First-principles data

We ran r2SCAN on Cd5S2Se2Te (space group I-4m2) and found that its cell volume per atom is 28.6 Å³ per atom.
We ran SevenNet-0+D3(BJ) (machine-learned potential) on CdMg2ZnS3Se (space group Cm) ((001) biaxial strain, ε = -2.4%) and found that its cell volume per atom is 22.7 Å³ per atom.
When CuZnCr4O8 (space group I-4m2) is calculated with MACE-MPA-0 (machine-learned potential) (remark: doubtful), the cell volume per atom is 10.7 Å³ per atom.
Experiment gives unstrained NaAlSi (P4/nmm) a volume of 21.03 Å³/atom (diffraction). We ran LDA on NaAlSi (space group P4/nmm) (-1% biaxial strain in the (110) plane) and found that its cell volume per atom is 19.6 Å³ per atom.
We ran AM05 on SnGeSi2O8 (space group Imm2) and found that its cell volume per atom is 9.4 Å³ per atom.
When Mg4Zn4S5Se3 (space group R3m) ((0001) biaxial strain, ε = -2%) is calculated with SevenNet-0 (machine-learned potential), the cell volume per atom is 22.4 Å³ per atom.
When PtPdSi2 (space group Pmn21) (uniaxial strain ε = -1% along [100]) is calculated with PBEsol, the cell volume per atom is 14.8 Å³ per atom.
We ran PBEsol on TaFeGe (space group P-62m) and found that its cell volume per atom is 13.7 Å³ per atom.
We ran PBE on KYTi2O6 (space group P4/mmm) (at p = 6 GPa) and found that its cell volume per atom is 11.4 Å³ per atom.
We ran PBE on InGa2BP4 (space group P3m1) (P3m1 atomic arrangement with 30% mixed pairs) and found that its cell volume per atom is 19.8 Å³ per atom.
When Sr3Ga3Si2TaO14 (P321) is measured, the volume is 13.15 Å³/atom (diffraction). We ran PBEsol on langasite-type Sr3Ga3Si2TaO14 and found that its cell volume per atom is 13.1 Å³ per atom.
We ran PBEsol on MoPt (space group P4/mmm) and found that its cell volume per atom is 14.9 Å³ per atom.
We ran PBE on Ti3W4 (space group Fmmm) (uniaxial strain ε = -0.8% along [001]) and found that its cell volume per atom is 16.3 Å³ per atom.
We ran r2SCAN on ordered In0.25Al0.75Sb (space group R3m) and found that its cell volume per atom is 30.8 Å³ per atom.
When Si6C5Ge (space group Cm) (at 12 GPa) is calculated with PET-OMAD-S (machine-learned potential), the cell volume per atom is 11.1 Å³ per atom.
We ran PBEsol on Mg4SSeTe2 (space group Aem2) and found that its cell volume per atom is 28.4 Å³ per atom.
Experimentally, InAs (F-43m) has a volume of 27.79 Å³/atom (diffraction). When zinc-blende indium monoarsenide (space group F-43m) is calculated with PBE, the cell volume per atom is 29.9 Å³ per atom.
When TlSr2AsCl2 (space group P-6m2) is calculated with revPBE, the cell volume per atom is 35.5 Å³ per atom.
We ran PBEsol on V6GaSi (space group Pm-3) ((001) biaxial strain, ε = -3%) and found that its cell volume per atom is 12.5 Å³ per atom.
In experiments on unstrained AgHgAsS3 (Cc), the volume is 21.86 Å³/atom (diffraction). We ran PBE on AgHgAsS3 (space group Cc) ((010) biaxial strain, ε = +0.8%) and found that its cell volume per atom is 23.9 Å³ per atom.
We ran PET-OMat-S (machine-learned potential) on Li2GeWO6 (space group R-3) and found that its cell volume per atom is 9.9 Å³ per atom.
Experimentally, MnNi2Sn (Fm-3m) has a volume of 13.91 Å³/atom (diffraction). We ran PBE on Heusler MnNi2Sn (space group Fm-3m) and found that its cell volume per atom is 13.9 Å³ per atom.
When InGaN2 (space group P3m1) (+1.5% uniaxial strain along [1-100]) is calculated with LDA, the cell volume per atom is 13.3 Å³ per atom.
We ran CHGNet 0.3.0 (machine-learned potential) on NiCu (space group C2/m) and found that its cell volume per atom is 11.2 Å³ per atom.